Computed values

Q: What does PET-OMat-S (machine-learned potential) give for Ga3InIr4La2 (P-4m2, No. 115)?
A: The G_Hill is 25.35 GPa, the Hill-averaged Young's modulus is 71.22 GPa, the elastic constant C11 is 162.5 GPa, the elastic constant C12 is 97.82 GPa, the elastic constant C13 is 108.4 GPa and the elastic constant C33 is 170.3 GPa.

Q: What does GGA-PBEsol give for a K_La center in Ni2LaO4 (C2/c, No. 15) (1/4 substitution) (remark: doubtful: it relaxed to a cell whose proportions differ from the given one's by over 8%)?
A: The substitution energy E_sub is 6.23 eV.

Q: What does HSE06 hybrid DFT give for the (100) face of FeCuCa2O3Se (P4/nmm, No. 129) (3.8 Å thin film) (remark: doubtful: it includes the strain energy of another functional's geometry)?
A: The surface energy is 0.69 J m⁻².

Q: What does HISS give for the (110) surface of Mg2Rh (Cmcm) (12.4 Å film)?
A: The theoretical electronic band gap is 0.00 eV.

Q: What does r2SCAN meta-GGA give for SnPd2Mn (Fm-3m, No. 225)?
A: The unit-cell parameter a is 6.391 Å.
In the lab, it shows a = 6.38 Å (L21, 298 K).

Q: What does PET-MAD-S 1.6 (machine-learned potential) give for Sc2Ti2CBi2 (I4/mmm, No. 139)?
A: The bulk modulus is 77 GPa.

Q: What does r2SCAN0 give for a neutral Mn_i center in ZnMnF4 (Pnc2, No. 30) (supercell size: 24 atoms) (remark: not the ground state)?
A: The theoretical max. energy gap near EF is 4.920 eV, the theoretical occupied-unoccupied gap is 4.920 eV, the M_tot per cell is 25 Bohr magnetons and the largest on-site spin moment is 4.470 Bohr magnetons.

Task: estimate the HSE06 hybrid DFT result for a neutral Ti_Zr center in a sheet of TiZrI4 (supercell size: 36 atoms).
Answer: theoretical occupied-unoccupied gap 0.547 eV

Q: What does GGA-PBEsol give for a neutral Pd_Sc center in ZnPdPtSc (I-4m2, No. 119) (32-atom supercell, elemental reference states)?
A: The ΔEf is 1.58 eV.

Q: What does HSE06 hybrid DFT give for the (100) face of InAg2Au6 (C2/m, No. 12) (8.7 Å thin film) (remark: doubtful)?
A: The E_vac − EF is 4.63 eV.

Task: estimate the HSE06 hybrid DFT result for the (100) face of Y3PSb2 (I4/mmm, No. 139) (8.4 Å thin film).
Answer: E_vac − EF 3.80 eV

Task: estimate the HISS result for the (110) surface of InAlSe2 (P-1) (14.1 Å film).
Answer: CBM depth below vacuum 3.85 eV

Task: estimate the r2SCAN+D3(BJ) result for the (001) face of Pt2Ta (Pnma, No. 62) (8.5 Å thin film).
Answer: surface energy 2.74 J m⁻²

Task: estimate the HSE12s result for the (11-20) face of Mg2SrP2 (P-3m1, No. 164) (6.4 Å thin film).
Answer: theoretical smallest direct gap 1.741 eV

Q: What does EV93 give for the (101) surface of AuCuIn4 (P4/mmm) (3.7 Å film) (remark: doubtful)?
A: The E_vac − EF is 3.34 eV.

Task: estimate the r2SCAN+rVV10 result for NiPS (Pca21, No. 29).
Answer: mean atomic volume 14.0 Å3/atom
In experiments on NiPS (P213), the volume is 14.16 Å³/atom (diffraction).